Calculated properties

RPBE+D3 gives antifluorite Be2Si a volume of 12.1 Å^3/atom.
PBE gives RuTa4 (I4/mmm) (at 3 GPa) a volume of 17.0 Å^3/atom.
PBEsol gives YGaN2 (P4/mmm) a volume of 12.4 Å^3/atom.
MACE-MPA-0 (machine-learned potential) gives BaCaTi2O6 (Pmm2) a volume of 12.7 Å^3/atom.
rev-vdW-DF2 predicts that Ni2TlS2 (I4/mmm) has a volume of 18.0 Å^3/atom. As measured, it has a volume of 18.36 Å³/atom (diffraction).
PBE gives TaNbO5 (P21/m) a volume of 14.2 Å^3/atom.
PET-OMat-S (machine-learned potential) gives TiW3 (C2/m) (+1% uniaxial deformation along [010]) a volume of 16.2 Å^3/atom.
TPSS gives cubic rhenium trioxide (Pm-3m) a volume of 13.6 Å^3/atom. As measured, it has a volume of 13.02 Å³/atom (diffraction).